First-principles data

Crystal	Space group	Case	Functional	Remark	Result	measured
OsGd2C4	No. 72	-	PBE+U	-	net magnetic moment μ 2.0 Bohr magnetons per atom	-
TiOF	No. 166	+0.5% biaxial strain in the (0001) plane	PBEsol	-	average volume per atom 10 Å^3/atom	-
ordered PbSe0.125Te0.875	No. 12	-	PBE	-	a-axis length 30.25 Å; b-axis length 4.614 Å; c-axis lattice parameter 7.992 Å; mass per unit volume 7.861 g/cm³; average nearest-neighbor distance 3.234 Å; β (conventional cell) 95.03 deg	-
Cs2ReCl6	Fm-3m	-	HSE03	-	calculated band-gap energy 2.6 eV	-
GePb4C5	No. 160	-	rev-vdW-DF2	-	average volume per atom 20 Å^3/atom	-
BaSe2	I4/mmm	-	PET-OMAD-S+D3(BJ) (machine-learned potential)	-	lowest Γ-point phonon frequency excluding acoustic modes (imaginary reported as negative) 44.49 cm⁻¹	-
La3In	P63/mmc	-1.2% biaxial strain in the (10-10) plane	vdW-DF	-	calculated band-gap energy 0.0 eV	unstrained La3In (Pm-3m): band gap = 0 eV (a metal, no gap)
ordered GaP0.25As0.5Sb0.25	No. 38	+2% uniaxial strain along [010], other dimensions held	PBE	-	average nearest-neighbor distance 2.483 Å; shortest bond length from Sb to its first coordination sphere 2.600 Å; distance from antimony to the furthest atom in its first coordination sphere 2.649 Å	-
WHfN2	No. 156	-	r2SCAN	doubtful	formation energy -0.7 eV atom⁻¹	-
1T-SnSe2	No. 164	+1.5% uniaxial strain along [1-100]	PBE+D3(BJ)	-	calculated direct band gap 0.685 eV	unstrained SnSe2 (CdI2 type, P-3m1): smallest direct gap = 1.97 eV (single crystal, 77 K, allowed direct transitions, optical absorption edge)
ZnCdMgO3	No. 156	-	PBE+D3	without LO-TO splitting	highest phonon wavenumber at q = 0 (without LO–TO splitting) 588 cm⁻¹	-
ordered Ba0.5Sr0.5ZrO3	No. 121	-	PBEsol	-	a-axis length 5.812 Å; c-axis lattice parameter 8.364 Å; mass per unit volume 5.918 g/cm³; average nearest-neighbor distance 2.209 Å	-
NdB6	No. 221	at 2.5 GPa	SCAN	-	density of electronic states g(E) within roughly 0.2 eV on either side of the Fermi level 0.392 states/eV per atom; DOS spin polarization near EF 79.53 %; largest atomic spin magnetic moment 2.863 μB	NdB6 (Pm-3m) at ambient pressure: ordered moment = 1.74 μB (for Nd, roughly)
half-Heusler NiMnSb	-	-	MACE-MPA-0 (machine-learned potential)	without LO-TO splitting	highest phonon wavenumber at q = 0 (without LO–TO splitting) 225 cm⁻¹	-
bixbyite Ga2O3	-	-	PBE0@PBE	-	calculated direct band gap 4.627 eV	Ga2O3 (β, C2/m): smallest direct gap = 4.9 eV (ARPES)
ordered ScTa0.5Nb0.5O4	No. 3	-2.4% uniaxial strain along [100]	PBEsol	-	average volume per atom 12 Å^3/atom	-